When cubic ordered Hf0.25Ti0.75N (space group Pm-3m) (constrained to the HfCr3N4 lattice) is calculated with DFT (r2SCAN), the calculated bandgap is 0.0 eV.

We ran PET-OMAD-S (machine-learned potential) on tetragonal MoW2O9 (space group P4/mmm) (under 5 GPa pressure) and found that its cell volume per atom is 13 A^3/atom.

When tetragonal ordered Ca0.5Sr0.5TiO3 (space group P4/mmm) (under 6 GPa pressure) is calculated with DFT (r2SCAN), the calculated bandgap is 2.4 eV.

We ran DFT-LDA on orthorhombic ScB5P6 (space group Amm2) (constrained to the AlB5P6 lattice) and found that its density of states N(E) averaged over approximately E_F ± 0.4 eV is 0.175 states/eV per atom.

We ran AM05 on rutile SnO2 (space group P42/mnm) and found that its C33 is 388.7 GPa, its C44 is 83.22 GPa and its Poisson's ratio (Voigt–Reuss–Hill average) is 0.301. As measured, SnO2 (P42/mnm) has a C33 of 449.6 GPa (single crystal), a C44 of 103.1 GPa (single crystal, 300 K) and a Poisson's ratio of 0.291 (polycrystal, 293 K).

When hexagonal NaCs5Se3 (space group P-62m) is calculated with PET-OMAD-S (machine-learned potential), the formation energy from the elements is -1.0 eV/atom.

When tetragonal Ti2LaNaO6 (space group P4/mmm) is calculated with DFT (PBEsol) (remark: doubtful), the electron effective mass m* is 0.60 m₀.

We ran DFT (PBE) on a 2D form of ordered SiAs0.5P0.5 (in-plane strain: -1%, biaxial) and found that its ΔE vs. the undeformed cell is 2.072 meV/atom and its average in-plane stress σ_2D (+ tensile, − compressive) is -1.030 N/m.

When cubic Co (space group Im-3m) is calculated with DFT (PBEsol) (remark: doubtful: the cell is unstable against strain in DFT), the C11 is 202.7 GPa, the C12 is 254.8 GPa and the C44 is 153.2 GPa.

When rhombohedral NiPt3Te4 (space group R3m) (-3.6% [11-20] uniaxial strain) is calculated with rev-vdW-DF2, the a-axis lattice constant is 3.965 Å, the cell length c is 40.23 Å, the density is 10.81 g/cc, the mean distance to the closest neighbouring atom is 2.583 Å, the shortest Ni–X distance (X in the first shell) is 2.497 Å and the longest Ni–neighbour distance in the first coordination sphere is 2.601 Å.

We ran DFT (PBEsol) on tetragonal AlRuLa2O6 (space group P4/mmm) (remark: doubtful) and found that its magnetic moment per atom is 0.0 μB/atom.

We ran DFT (r2SCAN) on monoclinic Al5InN6 (space group Cm) (biaxially strained by +1.2% in the (100) plane) and found that its ΔE vs. the undeformed cell is 3.521 meV/atom and its mean in-plane normal stress in the tension-positive convention is 4.348 GPa.